Computed values

Within PET-OMat-S+D3(BJ) (machine-learned potential), monoclinic Zr<sub>3</sub>Si<sub>2</sub>GeN<sub>8</sub> (space group C2, no. 5) is found to have an atomic volume of 12.1 Å3/atom.
In the lab, Ba2LaNbO6 (C2/m) shows a volume of 16.10 Å³/atom (diffraction). Within PET-OMAD-S (machine-learned potential), monoclinic Ba<sub>2</sub>LaNbO<sub>6</sub> (space group C2/m, no. 12) is found to have an atomic volume of 16.1 Å3/atom.
HgMg3S2Se2 (space group P3m1) was studied in GGA-PBEsol, where its atomic volume equals 25.0 Å3/atom.
When Cu2MnSn (Fm-3m) is measured, the volume is 14.72 Å³/atom (diffraction). orthorhombic Cu<sub>2</sub>MnSn (space group Cmcm, no. 63) was studied in GGA-PBEsol, where its atomic volume equals 14.2 Å3/atom.